First-principles data

We ran DFT-LDA on WC-type NbN (P-6m2) (+1% uniaxial strain along [0001]) and found that its volume is 10.5 Å³ per atom. Measurements on unstrained NbN (P-6m2) find a volume of 10.44 Å³/atom (diffraction). When tetragonal BaO3Ti (P4mm) (-1.5% (001) biaxial strain) is calculated with HSE06 hybrid DFT, the calculated smallest direct gap is 3.880 eV. As measured, unstrained BaO3Ti (tetragonal, P4mm) has a smallest direct gap of 3.13 eV (single crystal, 298 K, from k^2 extrapolation, optical absorption edge). We ran DFT-LDA on C7Ta6Zr (R-3m) (+1.5% (0001) biaxial strain) and found that its density of states within about 0.4 eV of the Fermi level is 0.299 states/eV per atom. When GaN3ScY (C2/c) is calculated with HSEsol, the calculated smallest direct gap is 1.965 eV. When HfNa2O4Zn (C2/m) is calculated with SevenNet-l3i5+D3(BJ) (machine-learned potential), the bulk modulus is 112 GPa. We ran r²SCAN+D4 on BiSbSe3 (Pnma) and found that its calculated band gap is 1.14 eV. We ran DFT-LDA on Ge9C (Cm) (+3% biaxial strain in the (010) plane) and found that its density of states within about 0.2 eV of the Fermi level is 0.077 states/eV per atom. When a sheet of GaIn3S4 (ε_biax = -1% in plane) is calculated with HSE03 (remark: doubtful), the ionization potential is 6.89 eV. When ZrPt2SnS8 (P2) is calculated with DFT-LDA, the calculated smallest direct gap is 1.200 eV. We ran DFT-LDA on NiSb (F-43m) and found that its volume is 21.3 Å³ per atom. Experiment gives NiSb (P63/mmc) a volume of 17.22 Å³/atom (diffraction). When CoGeNi3Si3 (Pm) (-1.2% (001) biaxial strain) is calculated with DFT-LDA, the longest distance from Si to its first shell of neighbours is 2.679 Å and the strain normal to the (001) plane is 1.223 %. We ran DFT (PBE) on Cr2NiSe4 (Fd-3m) (uniaxially strained by +1.5% along [001]) (remark: doubtful) and found that its density of states within about 0.4 eV of the Fermi level is 0.552 states/eV per atom, its spin polarisation near the Fermi level is 56.92 %, its largest spin moment on one atom is 2.786 μB, its energy relative to the unstrained cell is 0.693 meV/atom and its uniaxial stress, positive in tension is 0.889 GPa. When a sheet of GeSe is calculated with PET-OMAD-S (machine-learned potential), the mean in-plane Young's modulus of the sheet is 38.16 N/m. We ran r2SCAN meta-GGA on O4SiTi (P63mc) (-0.5% (0001) biaxial strain) and found that its calculated smallest direct gap is 4.620 eV. When GeMgO6Sn2 (R3) is calculated with LDA+U, the hole mass (harmonic mean over directions) is 1.897 m_e. We ran DFT (PBE) on TiSiC2 (P3m1) and found that its elastic constant C33 is 326.8 GPa, its elastic constant C44 is 45.57 GPa, its Poisson's ratio (Hill average) is 0.313, its longitudinal speed of sound in a polycrystal is 9.000 km/s, its transverse speed of sound in a polycrystal is 4.697 km/s and its elastic Debye temperature is 686.6 K. When half-Heusler BiNiY (F-43m) (+1.5% (001) biaxial strain) is calculated with PET-OMAD-S (machine-learned potential), the volume is 22.3 Å³ per atom. We ran DFT (PBE) on Al2AsGaP2 (Cm) and found that its hole mass (harmonic mean over directions) is 0.311 m_e. We ran PBE+D2 on C4Ge3Si7 (R3m) and found that its calculated band gap is 0.00 eV. When Au2P2Pb (Cmcm) (-0.75% (010) biaxial strain) is calculated with DFT (PBE), the density of states within about 0.2 eV of the Fermi level is 0.331 states/eV per atom, the energy relative to the unstrained cell is 1.271 meV/atom and the mean in-plane stress, positive in tension is -1.310 GPa. We ran DFT (PBE) on CuFeRe2 (Pmm2) (uniaxially strained by -3.6% along [001]) and found that its net moment is 0.33 μB per atom. We ran rVV10 on Ni2RuSi6 (P-3m1) and found that its density of states within about 0.2 eV of the Fermi level is 0.289 states/eV per atom. We ran DFT (PBE) on S2Sb2Te (I4/mmm) (P = 1 GPa) and found that its lattice constant a is 4.500 Å, its lattice constant c is 12.54 Å, its density is 5.690 g/cm³, its mean distance to the nearest neighbour is 2.857 Å, its shortest distance from Te to its first shell of neighbours is 3.608 Å and its longest distance from Te to its first shell of neighbours is 3.860 Å. We ran SCAN on AgInSn2 (P-6m2) (remark: doubtful) and found that its density of states within about 0.2 eV of the Fermi level is 0.405 states/eV per atom. When Co4HfSi4Zr (Cmmm) ([010], [100] shear strain component = +5.4%) is calculated with PET-OMat-S (machine-learned potential), the energy relative to the unstrained cell is 12.81 meV/atom and the shear stress is 5.654 GPa. When Ag2AlCo (Fm-3m) is calculated with DFT (PBE), the density of states within about 0.2 eV of the Fermi level is 1.128 states/eV per atom, the mean Fermi velocity is 2.748 10⁵ m/s, the spin polarisation near the Fermi level is -67.95 % and the largest spin moment on one atom is 1.379 μB. We ran PBEsol+D3 on trigonal Te (P3121) (-1.5% biaxial strain in the (0001) plane) and found that its volume is 30.9 Å³ per atom. When unstrained Te (P3121) is measured, the volume is 33.99 Å³/atom (diffraction). We ran DFT (PBEsol) on C2NbTa (Imm2) and found that its volume is 11.3 Å³ per atom. When Cd3HgS6Zn2 (P3m1) is calculated with optB88-vdW, the calculated smallest direct gap is 0.747 eV. When O6Pb2SnTi (P4/mmm) is calculated with HSEsol, the calculated smallest direct gap is 3.406 eV. When C3Hf3PZr (Pmmm) is calculated with r2SCAN meta-GGA, the density is 10.33 g/cm³, the mean distance to the nearest neighbour is 2.344 Å, the lattice constant a is 3.365 Å, the lattice constant b is 4.842 Å, the lattice constant c is 6.845 Å and the mean distance from the P site to its 6 nearest neighbours is 2.494 Å. When MnZn4 (Im-3m) is calculated with DFT (PBEsol) (remark: not the ground state; doubtful), the net moment is 0.00 μB per atom.